Simulation summary

SnSi3Ge4 (P-43m), (001)-plane biaxial strain: -2% / DFT-PBE / energy relative to the unstrained cell: 7.735 meV/atom / mean in-plane stress, positive in tension: -2.661 GPa
Ti2IrCu (P4/mmm) / DFT-PBEsol / density: 10.25 g/cm³ / mean distance to the nearest neighbour: 2.637 Å / lattice constant a: 2.981 Å / lattice constant c: 6.406 Å / mean distance from the Ir site to its 8 nearest neighbours: 2.669 Å
MgCr6Al2GaAs3 (P-6m2), -1% biaxial strain in the (0001) plane / TPSS / theoretical band gap: 0.00 eV
ScCu3Se3 (R-3), at p = 10 GPa / PET-OMat-S+D3(BJ) (machine-learned potential) / volume: 15.9 Å³/atom
B2 AuCd (Pm-3m) / DFT-PBE / volume: 19.4 Å³/atom; vs measured: volume 18.30 Å³/atom (diffraction)
AgGeF6 (P-1) / DFT-r2SCAN (remark: doubtful: it includes the strain energy of another functional's geometry) / formation energy: -2.09 eV/atom
CdSn5O6 (Pm) / rVV10 / formation energy: -1.26 eV/atom
Mg2Zn2SeTe3 (Fmm2), -1.5% uniaxial strain along [100], other dimensions held / GLLB-SC / theoretical band gap: 2.63 eV
CoNi3Si4 (R3), (0001)-plane biaxial strain: -1% / DFT (LDA) / density of states within about 0.2 eV of the Fermi level: 0.312 states/eV per atom
CdZnSi2O6 (R3), uniaxial [1-100] strain of +1% / CHGNet 0.3.0 (machine-learned potential) / energy relative to the unstrained cell: 0.755 meV/atom / uniaxial stress, positive in tension: 2.227 GPa
2H-gallium phosphide, uniaxial [1-100] strain of +1% / PET-OMAD-S (machine-learned potential) / energy relative to the unstrained cell: 0.753 meV/atom / uniaxial stress, positive in tension: 1.183 GPa
ZrSnS4 (P2/m) / PBE+D3(BJ) / bulk modulus: 35 GPa
SnGeTi2O8 (Pmmm), uniaxial [001] strain of +1.6% / DFT-PBEsol / longest distance from Ge to its first shell of neighbours: 1.982 Å / mean transverse strain: -0.151 %
HfSnO4 (P-4m2) / vdW-DF-cx / mean electron effective mass: 0.28 m_e
rock-salt MgS (Fm-3m), -0.5% uniaxial strain along [001] / GW (G₀W₀@PBE) / theoretical band gap: 4.22 eV
GeInSbTe4, sheet, on the lattice of GeBiSbTe4 / DFT-PBE (remark: doubtful) / electron affinity: 5.05 eV